Calculated properties

At the PBE level, PdCo in R-3m (remark: not the ground state) shows a theoretical density of 10.25 g/cm3, a nearest-neighbor distance averaged over all atoms of 2.644 Å, a cell parameter a of 2.687 Å, a unit-cell parameter c of 12.85 Å and a Pd-site bond length averaged over the 12 nearest neighbours of 2.666 Å. According to WC, Mo2CuNiAl8 in P4/mmm (-3.6% biaxial strain in the (100) plane) has an electronic DOS in a window of about ±0.4 eV centered on the Fermi energy of 0.212 states/eV per atom. According to GFN1-xTB (tight binding), InGa3P4 in R3m (+1.6% biaxial strain in the (11-20) plane) has a V/N of 24 Å^3/atom. At the r²SCAN level, Al2GeSiO7 in Cm (+1% biaxial strain in the (001) plane) (remark: doubtful) shows a hole effective mass m<sub>h</sub>* harmonically averaged over directions of 2.784 m_e. According to PBEsol, Zr<sub>3</sub>TiN<sub>2</sub> in Pm ((010) biaxial strain, ε = -2.4%) has a distance from Ti to its farthest first-shell neighbor of 2.104 Å and a strain perpendicular to the (010) plane of 1.482 %. According to PBEsol, In<sub>2</sub>Al<sub>4</sub>N<sub>5</sub>P in P3m1 ((0001) biaxial strain, ε = -0.5%) has a strain perpendicular to the (0001) plane of 0.335 %. According to r²SCAN, Li<sub>8</sub>HfO<sub>6</sub> in R-3 (2.5 GPa) (remark: doubtful) has a CBM effective mass of 1.56 m_e. At the PBE level, wurtzite aluminum nitride in P6<sub>3</sub>mc shows a theoretical band gap E<sub>g</sub> of 4.1 eV. Experimentally, it has a band gap of 6.1 eV. According to r²SCAN, MgCd<sub>2</sub>ZnO<sub>4</sub> in Cm (-0.75% strain applied along the [100] axis) has a theoretical minimum direct band gap of 0.867 eV. According to HSE06@PBE, low cristobalite (silica) ((100) biaxial strain, ε = +1%) has a theoretical band gap E<sub>g</sub> of 7.4 eV. As measured, unstrained SiO2 (amorphous, fused silica) has a band gap of 9.0 eV (298 K). At the rev-vdW-DF2 level, PtP<sub>2</sub>SnSe<sub>6</sub> in C2 (under uniaxial strain of +1% in the [001] direction, other dimensions fixed) shows a hole effective mass m<sub>h</sub>* harmonically averaged over directions of 2.149 m_e, a strain energy per atom of 0.183 meV atom⁻¹ and a uniaxial stress (tension positive) of 0.276 GPa. According to MACE-MPA-0 (machine-learned potential), A15 V<sub>3</sub>Ge has a formation enthalpy of -0.3 eV per atom. In the lab, it shows a formation enthalpy of -141.2 kJ/mol (cubic, 298 K). According to rigid-ion Morse (force field), 3R-copper aluminum oxide ((0001) biaxial strain, ε = -0.8%) has a strain energy per atom of 1.560 meV atom⁻¹ and a mean in-plane stress σ<sub>∥</sub> (positive = tensile) of -3.230 GPa. According to PBEsol, InSc<sub>2</sub>AlO<sub>6</sub> in R3 ((0001) biaxial strain, ε = +1%) has a CBM effective mass of 0.45 m_e. According to MACE-MPA-0 (machine-learned potential), AuCoIn in P6<sub>3</sub>/mmc has a V/N of 16 Å^3/atom. According to PW91, wurtzite GaAs in P63mc (+1.5% uniaxial strain along [0001]) has a V/N of 24 Å^3/atom. Experimentally, unstrained GaAs (F-43m) has a volume of 22.59 Å³/atom (diffraction).